First-principles data

Formula	Space group	System	experiment	Method	Remark	Result
InGa4P5	I-4m2	-	-	r2SCAN	-	direction-averaged hole mass m_h (harmonic mean) 0.236 m₀
NaFrH₂	P4/nmm, #129	-	-	HSE06	-	electron effective mass 0.42 m₀
GaGd₃O	Pm3̄m, #221	-	-	PBEsol	-	magnetic moment 4.2 Bohr magnetons per atom
A15 V₃As	-	Zr_V, site fraction 1/24	-	PBEsol	-	substitution energy 1.2 eV
Al₂Au₃	R3̄m, #166	Al_Au⁰ (12-fold site), Au-rich case, periodic cell with 35 atoms	-	PBEsol	-	formation enthalpy 0.6 eV
ZnMgO₂	I4̄2d, #122	Va_O⁰, 32-atom simulation cell, +0.75% equibiaxial strain parallel to (001)	ZnMgO2 (alloy, P63mc): band gap = 4.5 eV (film)	HSE06	-	calculated largest eigenvalue gap in the neighborhood of the Fermi level 2.601 eV; calculated E_LUMO − E_HOMO 2.601 eV
SrMgAu2Ge2	P-3m1	(11-20) surface, 6.6 Å film	-	LDA	-	vacuum work function 3.8 eV
AlIn₂BSb₄	Cm, #8	-	-	r2SCAN	-	density of states within about 0.2 eV of the Fermi energy 0.050 states/eV per atom
Ta2RuCoSi2	R-3m	(11-20) surface, 3.9 Å film	-	PBEsol	-	E_surf 2.1 J/m^2
AlB2-type HfB₂ (112̄0)	-	9.4 Å thick layer	-	LDA	doubtful: it includes the strain energy of another functional's geometry	E_surf 4.4 J/m^2
Zn₃Pt₂Rh	P4/mmm, #123	-	-	vdW-DF3-opt2	doubtful: it includes the strain energy of another functional's geometry	heat of formation -0.5 eV per atom
Ag₂H₂OFI	P2₁, #4	Va_I⁰, 28-atom supercell	-	HSE06	doubtful	calculated largest eigenvalue gap in the neighborhood of the Fermi level 1.239 eV
GaPtV	I4mm, #107	Va_Pt⁰, 27-atom supercell	-	HSE06	-	density of states within about 0.4 eV of the Fermi energy 0.427 states/eV per atom
AlGaInSb₃	Pm, #6	-	-	PBEsol	-	calculated E_LUMO − E_HOMO 0.111 eV
Co₂CuGe₂	P2/c, #13	Ni_Co (11-fold site), site fraction 1/12	-	MACE-MPA-0 (machine-learned potential)	-	substitution energy -0.2 eV
WZnAl2	I-4m2	(100) surface, 9.2 Å film	-	r²SCAN+D3(BJ)	-	calculated bandgap energy 0.0 eV